- Co2Ag2Sn3 (Amm2): HSE03 density of states within about 0.2 eV of the Fermi level 0.312 states/eV per atom, spin polarisation near the Fermi level 6.57 %, largest spin moment on one atom 1.898 μB
- Y3PtLi2 (P-3m1), on the lattice of Y3PtZn2: WC density of states within about 0.2 eV of the Fermi level 0.637 states/eV per atom
- Zr4C2SO (R-3m): r2SCAN meta-GGA density of states within about 0.2 eV of the Fermi level 0.247 states/eV per atom
- AuZnGa2 (Cmcm): DFT-LDA density of states within about 0.2 eV of the Fermi level 0.271 states/eV per atom
- TaMo2S3Se3 (Cm), +1.5% (001) biaxial strain, out-of-plane dimension fixed: DFT-LDA density of states within about 0.2 eV of the Fermi level 0.346 states/eV per atom
- HfAu4 (I4/m): MS1 density of states within about 0.2 eV of the Fermi level 0.227 states/eV per atom
- Hf2Ta3Bi4 (Cm): MS2 density of states within about 0.2 eV of the Fermi level 0.615 states/eV per atom
- Ca2HfBiO6 (C2/m): GGA-PBEsol density of states within about 0.2 eV of the Fermi level 0.293 states/eV per atom
- TaAs (Fm-3m): SCAN density of states within about 0.2 eV of the Fermi level 0.755 states/eV per atom, mean Fermi velocity 6.522 10⁵ m/s
- Pb2Te5 (C2/m), on the lattice of Sn2Te5: GGA-PBEsol density of states within about 0.2 eV of the Fermi level 0.177 states/eV per atom
- InTe (Fm-3m), -1% uniaxial strain along [110]: r2SCAN+D3(BJ) density of states within about 0.2 eV of the Fermi level 0.456 states/eV per atom, mean Fermi velocity 9.925 10⁵ m/s, energy relative to the unstrained cell 0.585 meV/atom, uniaxial stress, positive in tension -0.512 GPa
- HfNb3C3Si (R3m): r2SCAN meta-GGA density of states within about 0.2 eV of the Fermi level 0.450 states/eV per atom
- Co7Ir (P4/mmm): GGA-PBEsol density of states within about 0.2 eV of the Fermi level 1.243 states/eV per atom, spin polarisation near the Fermi level -63.90 %, largest spin moment on one atom 1.827 μB
- Zr5Bi (Cmmm): HSE06 hybrid DFT density of states within about 0.2 eV of the Fermi level 0.857 states/eV per atom
- dhcp Co: MS0 density of states within about 0.2 eV of the Fermi level 0.440 states/eV per atom, mean Fermi velocity 5.321 10⁵ m/s, spin polarisation near the Fermi level -29.17 %, largest spin moment on one atom 1.924 μB [measured: Co (phase not stated): ordered moment 1.71 μB (for Co, spin moment, 3d plus 4s, neutron diffraction)]
- CrAg3Se4 (P-43m): TASK density of states within about 0.2 eV of the Fermi level 0.453 states/eV per atom, spin polarisation near the Fermi level 59.36 %, largest spin moment on one atom 2.665 μB
- L10 CoPt, +4.5% (001) biaxial strain, out-of-plane dimension fixed: rSCAN density of states within about 0.2 eV of the Fermi level 0.982 states/eV per atom, mean Fermi velocity 3.731 10⁵ m/s, spin polarisation near the Fermi level -70.26 %, largest spin moment on one atom 2.237 μB, energy relative to the unstrained cell 76.06 meV/atom, mean in-plane stress, positive in tension 17.15 GPa [measured: CoPt (P4/mmm): ordered moment 1.7 μB (for Co, on a powder)]
- Ti2V2C3 (R3m), under biaxial strain of +1% in the (0001) plane: r2SCAN meta-GGA density of states within about 0.2 eV of the Fermi level 0.433 states/eV per atom, energy relative to the unstrained cell 2.861 meV/atom, mean in-plane stress, positive in tension 4.476 GPa
- RhPt2Cu4Ni (I4/mmm), under biaxial strain of -0.5% in the (001) plane: HISS+SOC density of states within about 0.2 eV of the Fermi level 0.569 states/eV per atom, energy relative to the unstrained cell 0.248 meV/atom, mean in-plane stress, positive in tension -0.600 GPa
- BaVMnP2 (I-4m2): GGA-PBEsol (remark: doubtful) density of states within about 0.2 eV of the Fermi level 0.606 states/eV per atom, spin polarisation near the Fermi level -32.41 %, largest spin moment on one atom 2.122 μB, magnetocrystalline anisotropy (positive for an easy axis) 0.035 meV/atom, magnetocrystalline anisotropy per volume (positive for an easy axis) 0.301 MJ/m³, orbital moment of the most magnetic element 0.023 μB
- MoRu6 (C2/m), under biaxial strain of -2.4% in the (001) plane: v2-sregTM density of states within about 0.2 eV of the Fermi level 1.023 states/eV per atom
- WRu4NiAl2 (R-3m), under biaxial strain of +1.2% in the (10-10) plane: GGA-PBEsol density of states within about 0.2 eV of the Fermi level 0.714 states/eV per atom, energy relative to the unstrained cell 5.361 meV/atom, mean in-plane stress, positive in tension 5.245 GPa
- HfZrCuAgSn4 (Pmm2): vdW-DF3-opt2 density of states within about 0.2 eV of the Fermi level 0.489 states/eV per atom
- P2O2Se (I4/mmm): HSE06 hybrid DFT density of states within about 0.2 eV of the Fermi level 0.057 states/eV per atom
- Bi2Sb2Se3Te3 (Pm): GGA-PBEsol density of states within about 0.2 eV of the Fermi level 0.151 states/eV per atom
- Ta7Nb (Pmmm): HSE06 hybrid DFT density of states within about 0.2 eV of the Fermi level 1.017 states/eV per atom
- InAl3NSb3 (R3m): GGA-PBEsol density of states within about 0.2 eV of the Fermi level 0.129 states/eV per atom
- Zr2AgNi3In2 (P-4m2), ε_[001] = +3%, uniaxial: DFT-LDA density of states within about 0.2 eV of the Fermi level 0.684 states/eV per atom
- Ti2Au2C (R-3m): GGA-PBEsol density of states within about 0.2 eV of the Fermi level 0.469 states/eV per atom, shear modulus (Hill average) 66.81 GPa, Young's modulus (Hill average) 177.1 GPa, elastic constant C11 251.3 GPa, elastic constant C12 114.2 GPa, elastic constant C13 126.0 GPa
- VCr5RhNi (P1), lattice parameters set to Ta5VRhNi values: GGA-PBEsol (remark: doubtful) density of states within about 0.2 eV of the Fermi level 1.275 states/eV per atom, spin polarisation near the Fermi level -8.69 %, largest spin moment on one atom 1.915 μB
- Sn6GeSi3 (R3m), under biaxial strain of -1.5% in the (0001) plane: TPSS (remark: doubtful: the k-mesh, or the interpolation on it, may be too coarse) density of states within about 0.2 eV of the Fermi level 0.139 states/eV per atom
- TiMo5 (Cmmm): r2SCAN meta-GGA density of states within about 0.2 eV of the Fermi level 0.444 states/eV per atom, shear modulus (Hill average) 108.6 GPa, Young's modulus (Hill average) 283.7 GPa, Poisson's ratio (Hill average) 0.307, longitudinal speed of sound in a polycrystal 6.448 km/s, transverse speed of sound in a polycrystal 3.405 km/s